Formula & Space group & Case & Method & Result & experiment \\
\hline
RbK3Pt2C4 & P-3m1 & - & r2SCAN+rVV10 & shear modulus μ 19 GPa; Young's modulus of elasticity 50 GPa & - \\
NaYFe2O4 & C2/m & - & r2SCAN+U & maximum local magnetic moment 3.29 μB; saturation magnetic polarisation Js 0.00 T; FM stabilisation energy against the most favourable competing order -51 meV per magnetic atom & - \\
MnIr3Al2 & P-3m1 & - & r2SCAN & mean atomic volume 13.6 A^3/atom & - \\
ScRhSi & Pnma & - & PBE & mass density 6.05 g/cm3; signed distance to the hull of all other phases (positive above) -72 meV atom⁻¹; cohesive energy 5.91 eV per atom; DOS at EF 0.40 per eV per atom & - \\
La2PdSi3 & Fmmm & - & r2SCAN & ΔEf -0.98 eV per atom & - \\
EuNbB4 & Cmmm & - & r2SCAN & mass density 7.01 g/cm3; signed distance to the hull of all other phases (positive above) 152 meV atom⁻¹; cohesive energy 6.03 eV per atom; DOS at EF 0.61 per eV per atom & - \\
FeGe2I6 & C2/m & - & r2SCAN+rVV10 & mean atomic volume 35.7 A^3/atom & - \\
Co2TcO4 & Imm2 & - & r2SCAN+U & maximum local magnetic moment 2.56 μB; saturation magnetic polarisation Js 0.00 T; FM stabilisation energy against the most favourable competing order -87.1 meV per magnetic atom & - \\
Zr2RuIr2Sn2 & P-4m2 & - & PBE & mean atomic volume 19.1 A^3/atom & - \\
CuHgSi2O6 & Imma & - & r2SCAN & ΔEf -1.94 eV per atom & - \\
C5H3NCl4 & P1 & spin-restricted & r2SCAN+D4 & calculated energy band gap 3.25 eV & - \\
NaSrAs & P-62m & - & HSE06 & calculated direct band gap 1.60 eV & - \\
ZnWMoO7 & P21/m & - & r2SCAN & mass density 6.32 g/cm3; signed distance to the hull of all other phases (positive above) 84 meV atom⁻¹; cohesive energy 5.53 eV per atom & - \\
ordered Mg0.5Cd0.5S & I-42d & - & r2SCANh & net magnetization 0.00 μ_B/atom & - \\
Cs2ScInI6 & Fm-3m & - & r2SCAN+rVV10 & mean atomic volume 45.5 A^3/atom & - \\
NiCr2O4 & Fd-3m & - & r2SCAN & maximum local magnetic moment 2.41 μB; saturation magnetic polarisation Js 0.65 T & saturation moment per atom 0.043 μB (spinel); NiCr2O4 (Fddd): ordered moment 1.83 μB (for Ni, 2 K, neutron powder diffraction) \\